DFT results

InGaPSb (Pmm2), lattice fixed to that of InGaAsSb / N12 (remark: without LO-TO splitting) / highest phonon wavenumber at q = 0 (without LO–TO splitting) 295 cm-1
TaPtIn (F-43m) / DFT-PBEsol (remark: without LO-TO splitting) / highest phonon wavenumber at q = 0 (without LO–TO splitting) 188 cm-1
Mg2TaN3 (C2/c) / PET-MAD-S 1.6+D3(BJ) (machine-learned potential) (remark: without LO-TO splitting) / highest phonon wavenumber at q = 0 (without LO–TO splitting) 771 cm-1
LaTi2GaC (P4/mmm) / DFT-HSE06 (remark: doubtful: the cells may be in different spin or electronic states, so their differences needn't come from the stated change; without LO-TO splitting) / highest phonon wavenumber at q = 0 (without LO–TO splitting) 471 cm-1
La3YSe6 (P3m1) / DFT-HSE06 (remark: without LO-TO splitting) / highest phonon wavenumber at q = 0 (without LO–TO splitting) 198 cm-1
Ag3NbSe4 (P-43m) / PET-OMat-S (machine-learned potential) (remark: without LO-TO splitting) / highest phonon wavenumber at q = 0 (without LO–TO splitting) 276 cm-1
NaScRuH6 (F-43m), lattice fixed to that of NaYRuH6 / DFT-r2SCAN (remark: without LO-TO splitting) / highest phonon wavenumber at q = 0 (without LO–TO splitting) 1885 cm-1
H4SnP2F2 (C2/m), (001) in-plane biaxial strain of -1% / rVV10 (remark: without LO-TO splitting) / highest phonon wavenumber at q = 0 (without LO–TO splitting) 2400 cm-1
β-MoSi2, (10-10) in-plane biaxial strain of -1.2% / BEEF-vdW (remark: without LO-TO splitting) / highest phonon wavenumber at q = 0 (without LO–TO splitting) 427 cm-1; vs measured: unstrained MoSi2 (I4/mmm): highest zone-centre phonon 440 cm⁻¹ (Raman scattering)
Sn4SeTe3 (Pmmm) / DFT-PBEsol (remark: without LO-TO splitting) / highest phonon wavenumber at q = 0 (without LO–TO splitting) 123 cm-1
MgI2 (P63mc) / r²SCAN+D3(BJ) (remark: without LO-TO splitting) / highest phonon wavenumber at q = 0 (without LO–TO splitting) 291 cm-1
WVC2 (P31m) / DFT-PBEsol (remark: without LO-TO splitting) / highest phonon wavenumber at q = 0 (without LO–TO splitting) 785 cm-1
SnIn4Se7 (P-3m1) / rVV10 (remark: without LO-TO splitting) / highest phonon wavenumber at q = 0 (without LO–TO splitting) 181 cm-1
NbZrGe2As2 (P4mm) / DFT-r2SCAN (remark: without LO-TO splitting) / highest phonon wavenumber at q = 0 (without LO–TO splitting) 259 cm-1
CsKSb2SSe3 (P1), (001) in-plane biaxial strain of -2.25% / DFT-PBEsol (remark: without LO-TO splitting) / highest phonon wavenumber at q = 0 (without LO–TO splitting) 317 cm-1
Sr2SnO4 (Cmce), at a pressure of 10 GPa / MACE-MPA-0 (machine-learned potential) (remark: without LO-TO splitting) / highest phonon wavenumber at q = 0 (without LO–TO splitting) 816 cm-1